Simulation summary

According to HSE06 hybrid DFT, ceria (CeO2) in Fm-3m has a cell volume per atom of 13 Å^3/atom. Experiment gives it a volume of 13.18 Å³/atom (298 K, diffraction).